First-principles data

Cs2Si2O3S2 (space group Cmc21)
functional: r2SCAN+rVV10
density ρ: 3.67 g/cm3
energy above the convex hull of competing phases: -13 meV/atom
cohesive energy (E_coh): 5.13 eV per atom

LiCuMnS2 (space group Fdd2)
functional: r2SCAN
largest local moment: 4.05 Bohr magnetons
magnetisation μ_0M: 0.00 T
FM stabilisation energy against the most favourable competing order: -124 meV per magnetic atom

LaYMn2O6 (space group R3)
functional: r2SCAN
density ρ: 6.17 g/cm3
energy above the convex hull of competing phases: 44 meV/atom
cohesive energy (E_coh): 6.13 eV per atom
Fermi-level density of states: 0.06 per eV per atom

BaYO(BO3) (space group P-6), start: r²SCAN
functional: G0W0@r2SCAN
minimum direct band gap E_g (G0W0 on r2SCAN): 6.11 eV
energy difference between the lowest direct and fundamental quasiparticle gaps (G₀W₀, r²SCAN starting point): 0.00 eV

Na2Ca3Si3O10 (space group C2/c)
functional: r2SCAN
density ρ: 2.89 g/cm3
energy above the convex hull of competing phases: -11 meV/atom
cohesive energy (E_coh): 5.89 eV per atom

Ba3Fe2ReO9 (space group P63/mmc)
functional: r2SCAN
remark: the magnetic order is undecided
net magnetic moment μ: 0.00 μ_B/atom

MgCoSi (space group P4/nmm)
functional: r2SCAN
formation energy per atom: -0.32 eV per atom

Tm2CO (space group I41/amd)
functional: r2SCAN
density ρ: 10.65 g/cm3
energy above the convex hull of competing phases: -80 meV/atom
Fermi-level density of states: 0.03 per eV per atom

scheelite-type LuAsO4
functional: an optimally tuned hybrid (PBE-based, with a spin-orbit correction)
computed difference between the minimum direct gap and the fundamental gap with the optimally tuned hybrid functional: 0.00 eV

MnCrAsO6 (space group P42nm)
functional: r2SCAN+U
largest local moment: 2.50 Bohr magnetons
magnetisation μ_0M: 0.00 T
FM stabilisation energy against the most favourable competing order: -28 meV per magnetic atom

Ni3Mn4ThO12 (space group Im-3)
functional: r2SCAN
average volume per atom: 9.9 Å³ per atom

KLi2P (space group Pmmn)
functional: HSE06
computed minimum direct band gap: 1.68 eV
density ρ: 1.61 g/cm3
energy above the convex hull of competing phases: -14 meV/atom

Ni2FeSe4 (space group Fd-3m)
functional: r2SCAN
formation energy per atom: -0.38 eV per atom

NiTeO3·H2O (space group Pmn21)
functional: r2SCANh
E_g (r2SCANh): 3.99 eV
ΔE_g (smallest vertical gap minus band gap, r²SCANh): 0.12 eV

CsCoO2 (space group C2/c)
functional: r2SCAN+U+rVV10
density ρ: 4.72 g/cm3
energy above the convex hull of competing phases: 104 meV/atom

KRuO2F (space group I41/a)
functional: r2SCANh
computed minimum direct band gap: 1.42 eV
density ρ: 4.48 g/cm3

Sr(N3)2 (space group I422)
functional: r2SCAN
average volume per atom: 14.9 Å³ per atom

Cs2TeI6 (space group Fm-3m)
functional: HSEsol
computed band-gap energy: 1.80 eV
experiment: band gap = 1.5 eV (powder, 300 K, UV-vis absorption)

Ca2NiOsO6 (space group P21/c)
functional: PBE
formation energy per atom: -1.82 eV per atom

AgInS2 (space group R-3m)
functional: HSE06
computed minimum direct band gap: 1.04 eV
density ρ: 5.93 g/cm3
energy above the convex hull of competing phases: 92 meV/atom
experiment: AgInS2 (chalcopyrite, I-42d): density = 5 g/cm³ (low-temperature form); AgInS2 (tetragonal chalcopyrite, I-42d): band gap = 1.87 eV

Cs2AgAlC6 (space group Imm2)
functional: GW (G0W0@r2SCAN)
computed band-gap energy: 5.41 eV

Li2CuVS4 (space group P-42m)
functional: r2SCAN+rVV10
average volume per atom: 20.8 Å³ per atom

Na3PO4 (space group Fm-3m)
functional: r2SCAN
average volume per atom: 14.8 Å³ per atom

KCo4O8 (space group I4/m), double counting: following, kelvin: 600
functional: PBEsol+DMFT at 600 K
magnetic-ion contribution to the states at the poorer edge of the DMFT gap (0 if there is no gap or a wide band sets it): 0.0 %